Calculated properties

Task: estimate the MACE-MPA-0 (machine-learned potential) result for AgAuGa8 (C222, No. 21) (remark: doubtful: it relaxed to a cell whose proportions differ from the given one's by over 8%; without LO-TO splitting).
Answer: highest Γ-point phonon frequency 160 cm^-1

Q: What does MACE-MPA-0 (machine-learned potential) give for UPtSb (P63/mmc, No. 194) (remark: without LO-TO splitting)?
A: The highest Γ-point phonon frequency is 135 cm^-1.

Task: estimate the PET-OMat-S (machine-learned potential) result for Ni3Co2 (Cmmm, No. 65) (remark: without LO-TO splitting).
Answer: highest Γ-point phonon frequency 313 cm^-1

Task: estimate the MACE-MPA-0 (machine-learned potential) result for CaZrPI (R3m, No. 160) (remark: without LO-TO splitting).
Answer: highest Γ-point phonon frequency 297 cm^-1

Task: estimate the DFT-PBEsol result for BaRu2GeP (I4mm, No. 107) (remark: without LO-TO splitting).
Answer: highest Γ-point phonon frequency 379 cm^-1

Q: What does rigid-ion Morse (force field) give for Zn2Zr3O8 (C2/m, No. 12) (remark: without LO-TO splitting)?
A: The highest Γ-point phonon frequency is 801 cm^-1.

Task: estimate the PET-OMat-S (machine-learned potential) result for Cd8Al (I4/mmm, No. 139) (remark: without LO-TO splitting).
Answer: highest Γ-point phonon frequency 133 cm^-1

Task: estimate the PET-OMat-S (machine-learned potential) result for Sr2HfSe4 (P21/m, No. 11) (remark: without LO-TO splitting).
Answer: highest Γ-point phonon frequency 260 cm^-1

Q: What does PET-OMat-S (machine-learned potential) give for Ru2Cu3 (R-3m) (remark: without LO-TO splitting)?
A: The highest Γ-point phonon frequency is 244 cm^-1.

Q: What does SevenNet-0 (machine-learned potential) give for Mg3GeZn3O7 (R3m) (remark: without LO-TO splitting)?
A: The highest Γ-point phonon frequency is 582 cm^-1.

Q: What does MACE-MPA-0+D3(BJ) (machine-learned potential) give for NbOI2 (C2/m) (remark: without LO-TO splitting)?
A: The highest Γ-point phonon frequency is 340 cm^-1.
Experiment gives NbOI2 (C2) a highest zone-centre phonon of 612 cm⁻¹ (Raman).

Q: What does DFT-PBEsol give for YCuTe2 (C2/m) (remark: without LO-TO splitting)?
A: The highest Γ-point phonon frequency is 186 cm^-1.

Q: What does DFT-PBEsol give for anti-CdCl2-type dicesium oxide (R-3m, No. 166) (-1.5% (0001) biaxial strain) (remark: without LO-TO splitting)?
A: The highest Γ-point phonon frequency is 299 cm^-1.

Q: What does PET-OMat-S (machine-learned potential) give for PdNi6Co2In3 (P3m1) (remark: without LO-TO splitting)?
A: The highest Γ-point phonon frequency is 250 cm^-1.

Q: What does DFT-r2SCAN give for hcp Mg (P63/mmc) (+3% biaxial strain in the (0001) plane, other dimensions held) (remark: without LO-TO splitting)?
A: The highest Γ-point phonon frequency is 252 cm^-1.
Experimentally, unstrained Mg (hcp, P63/mmc) has a highest zone-centre phonon of 7.23 THz, or 241 cm⁻¹ (290 K, Γ3+ mode, from force-constant fit to measured phonon data).

Q: What does r2SCAN+D3(BJ) give for C22H12N2O2S (P-1, No. 2) (pressure: 1 GPa) (remark: without LO-TO splitting)?
A: The highest Γ-point phonon frequency is 3272 cm^-1.